Fe2Co3Ga(110) surface [P4/mmm, No. 123], 8.0-Å-thick slab; DFT-PBEsol; surface energy: 2.3 J/m²
Sb4SSe3I4 [Pm, No. 6], neutral antimony vacancy (V_Sb) (site 2 of 4), 24-site supercell, all Δμ = 0 relative to the elemental phases; PBE+D3(BJ); formation energy: 2.6 eV
Nb3Bi [Pm-3n, No. 223]; PW91; density of states within about 0.4 eV of the Fermi level: 0.606 states/eV per atom
Pt3Pd2(001) surface [C2/m, No. 12], 8.7-Å-thick slab; WC; density of states within about 0.2 eV of the Fermi level: 1.755 states/eV per atom
ordered Hf0.5Ti0.5O2(001) surface [P-421m, No. 113], 6.2-Å-thick slab; DFT-PBE; electron affinity: 3.9 eV
Mg2ZnO3 [C2/m]; DFT-PBE; shortest distance between two atoms: 2.112 Å
NbSe2 [P63/mmc], sheet, 3 layers; PBE+D3(BJ); work function: 5.6 eV; vs expt.: NbSe2 (P63/mmc): work function = 5.9 eV
calcite-type ScBO3 [R-3c]; MACE-MPA-0 (machine-learned potential); elastic constant C44: 64.82 GPa; Poisson's ratio (Hill average): 0.285; longitudinal speed of sound in a polycrystal: 8.672 km/s; transverse speed of sound in a polycrystal: 4.758 km/s; elastic Debye temperature: 725.5 K
Ni2GeSi [Pmc21], (010) surface, 5.7 Å film; DFT (r2SCAN); work function: 4.4 eV
Cd6SeTe5 [Cm, No. 8]; DFT-PBEsol; formation energy: -0.4 eV per atom
ScInO3 [R3c, No. 161]; DFT-PBEsol; shear modulus (Hill average): 70.70 GPa; Young's modulus (Hill average): 187.0 GPa; elastic constant C11: 294.9 GPa; elastic constant C12: 154.0 GPa; elastic constant C13: 118.7 GPa; elastic constant C33: 230.0 GPa
Ni3Zn2Ga [P4/mmm, No. 123]; DFT (LDA); density of states within about 0.2 eV of the Fermi level: 0.521 states/eV per atom
La2AuZn(110) surface [P4/mmm, No. 123], 8.0-Å-thick slab; PET-OMat-S (machine-learned potential); surface energy: 0.7 J/m²
ordered Na0.5Li0.5O2(110) surface [P2/m, No. 10], 5.1-Å-thick slab; DFT-PBEsol; mean distance to the nearest neighbour: 1.624 Å; distance between the film's outermost nuclei: 3.371 Å; shortest distance between two atoms: 1.343 Å
ZnSiN2 [P3m1], (11-20) surface, 9.1 Å film; PBEsol+D3(BJ); ionization energy: 5.2 eV
IrGe(001) surface [Pnma, No. 62], 9.4-Å-thick slab; DFT (r2SCAN); calculated band gap: 0.0 eV; vs expt.: bulk IrGe (B13, MnP type, Pnma): band gap = 0 eV (a metal, no gap)